compound, space group, case, measured, functional, theoretical minimum direct band gap [eV]
GeI₂La₂, "R3̄m, no. 166", "atomically thin sheet, 2 layers thick", -, r²SCAN+D3(BJ), 0.647
(010)-oriented bismuth orthotantalate surface, "Cm, no. 8", 3.9 Å thick film, "bulk BiTaO4 (P-1): band gap = 2.77 eV (powder, UV-visible diffuse reflectance)", r²SCAN, 3.740
(100)-oriented BIn₂Sb₃ surface, "I4̄m2, no. 119", 4.2 Å thick film, -, HSEsol, 0.600
(001)-oriented BeLiN surface, "P2₁/c, no. 14", 7.1 Å thick film, -, HISS, 3.179